DFT results

r²SCAN predicts that Be1 S4 Zn3 [#160] has a theoretical density of 3.78 g/cm³, a formation energy with respect to competing phases of 37 meV atom⁻¹ and a cohesive energy E<sub>c</sub> of 3.51 eV/atom.

r²SCAN predicts that the (100) surface of Ca4GeN4 [C2/c] has a specific surface energy of 0.79 J/m².

r²SCAN+rVV10 gives Be1 Hg1 S2 [#33] a theoretical density of 5.97 g/cm³, a formation energy with respect to competing phases of 41 meV atom⁻¹ and a cohesive energy E<sub>c</sub> of 3.39 eV/atom.

r²SCAN predicts that Al1 Co6 Fe5 [#71] has a photon-energy span of the hyperbolic band of 0.00 eV, a C*<sub>ab</sub> of 1, a CIELAB lightness of 78.1, a colour coordinate a* of 1, a b* value of 1 and a smallest principal plasma frequency ħω_p of 5.83 eV.

r²SCAN gives O7 Si2 Sr1 Zr1 [#14] a theoretical density of 3.91 g/cm³, a formation energy with respect to competing phases of 9 meV atom⁻¹ and a cohesive energy E<sub>c</sub> of 6.68 eV/atom.

a fit to the RPA's screening (on r²SCAN's bands) predicts that F6 La1 Rh1 [#148] has an inverse screening radius of 1.38 Å⁻¹.

phonons alone in r²SCAN, at 300 K predicts that N1 Zr6 [#148] has a mean free path of conduction electrons at room temperature with the r2SCAN meta-GGA of 2.7 nm.

r²SCAN+U predicts that I2 Mg1 O6 [#4] has a total magnetic moment per atom of 0.00 μ_B/atom.

r²SCAN predicts that Al3 La5 Ni2 [#63] has a r2SCAN electron-phonon resistivity at room temperature in the lowest-resistivity direction of 183.09 μΩ-cm.

r²SCAN+U predicts that Ba1 Nd2 Ni1 O5 [#71] has a bulk modulus B<sub>0</sub> of 132 GPa.

r²SCAN gives a (011)-oriented surface of Cs1 H2 O3 P1 [#14] a specific surface energy of 0.15 J/m².

r²SCAN, with independent particles predicts that Bi6 Nb1 O12 [#148] has an optical constant k of the film at 365 nm of 0.31 and a Re(ñ) of the film at 365 nm of 3.11.

r²SCAN gives Ag1 Cu1 Sn1 Te4 Zn1 [#82] (remark: without scattering by electrons) a r2SCAN phonon thermal conductivity in the a direction at room temperature from Boltzmann transport theory of 3.66 W m⁻¹ K⁻¹, a component of the lattice thermal conductivity tensor along b at room temperature (DFT-r2SCAN, BTE) of 3.66 W m⁻¹ K⁻¹, a lattice thermal conductivity along [001] at room temperature obtained by solving the BTE with r2SCAN force constants of 3.04 W m⁻¹ K⁻¹, a Tr(κ<sub>L</sub>)/3 of the isotopically pure material at room temperature (BTE, r2SCAN functional) of 3.49 W m⁻¹ K⁻¹ and a r2SCAN Boltzmann-transport lattice thermal conductivity κ<sub>l</sub> along the best-conducting direction at room temperature of 3.66 W m⁻¹ K⁻¹.

r²SCAN gives Al1 P1 S1 Zn1 [#160] a r2SCAN Boltzmann-transport lattice thermal conductivity κ<sub>l</sub> along the best-conducting direction at room temperature of 22.66 W m⁻¹ K⁻¹.

HSE06 gives Gd3 O6 Y1 [#148] a phonon mean free path at which the normalized cumulative κ<sub>L</sub> reaches 0.5 (BTE with HSE06, T = 300 K) of 105.4 nm and a 4-phonon scattering normalised by total scattering for heat-transporting modes at room temperature (phonon Boltzmann equation, HSE06 hybrid DFT) of 2.7 %.

r²SCAN predicts that spinel MnCr<sub>2</sub>S<sub>4</sub> [#227] has a theoretical density of 3.70 g/cm³, a formation energy with respect to competing phases of -26 meV atom⁻¹ and a cohesive energy E<sub>c</sub> of 4.25 eV/atom.

r²SCAN gives Cs1 O6 Te2 [#166] a bulk modulus B<sub>0</sub> of 116 GPa.

HSE06 predicts that Cu2 S1 Si1 Te3 Zn1 [#8] has a ΔH<sub>f</sub> of -0.38 eV/atom.

r²SCAN gives As1 Ga1 O1 Sr1 [#186] a r2SCAN Boltzmann-transport lattice thermal conductivity κ<sub>l</sub> along the best-conducting direction at room temperature of 10.67 W m⁻¹ K⁻¹.

r²SCANh gives Cu4 S4 Ti1 [#121] a mean atomic volume of 17.3 A^3/atom.

r²SCAN predicts that Cu2InGaS4 [I-4] has a r2SCAN Boltzmann-transport lattice thermal conductivity κ<sub>l</sub> along the best-conducting direction at room temperature of 8.14 W m⁻¹ K⁻¹.

r²SCAN predicts that Fe1 O6 Sb2 [#136] (remark: the magnetic order is undecided) has a maximum atomic magnetic moment μ<sub>max</sub> of 3.54 μ_B, a magnetisation μ<sub>0M</sub> of 0.47 T, an absolute spin polarisation at the Fermi level of 85 % and an energy of the lowest non-ferromagnetic order relative to the ferromagnetic state of 3 meV per magnetic atom.

HSE06 gives K4ThO4 [C2/m] a theoretical band gap E<sub>g</sub> of 2.59 eV.

isotropic Eliashberg theory in r²SCAN gives Pb2 Zn1 Zr6 [#189] a T<sub>c</sub> (iso. Eliashberg, r2SCAN) of 0.9 K.

Kwant, on bands from HSE06 with spin-orbit coupling predicts that Cu1 In1 Mg2 S4 [#121] has a forward-bias peak tunneling current of -0.12 log₁₀ of A/cm², a zero-bias tunneling resistance of -1.6 log₁₀ of Ω cm² and a tunnelling current at a reverse bias of 0.3 V of 2.4 log₁₀ of A/cm².

HSE06 gives Br6 Cu2 Sn1 [#148] a ΔH<sub>f</sub> of -0.62 eV/atom.

r²SCAN+rVV10 predicts that Pd1 Sb1 Sn1 Sr1 [#63] has a total magnetic moment per atom of 0.00 μ_B/atom.

Experimentally, Al1 Ge1 Pr1 (I41md) has a saturation moment per atom of 0.8167 μB (along c, 2 K, saturation magnetization). r²SCAN gives Al1 Ge1 Pr1 [#109] (remark: 4f moments left out) a total magnetic moment per atom of 0.00 μ_B/atom.

r²SCAN+rVV10 predicts that a (11-2)-oriented surface of Pt7 Rh2 [#12] has a specific surface energy of 2.40 J/m².

r²SCAN gives D022 TaAl<sub>3</sub> a modulus of rigidity (G) of 115 GPa and an elastic modulus (E) of 272 GPa.

r²SCAN gives Cu4 Si4 Y3 [#71] (wavelength: 1550, thickness: 10) a b* value of -1, a C*<sub>ab</sub> of 2, a solar-weighted absorptance of a planar surface of 51 %, a visible light transmittance of a film 10 nm thick of 26 %, a photon-energy span of the hyperbolic band of 0.00 eV and a reflectance contrast between polarisations at 1550 nm of 18 points.

r²SCAN predicts that MAX-phase Ti<sub>2</sub>AlN has a ΔH<sub>f</sub> of -1.29 eV/atom.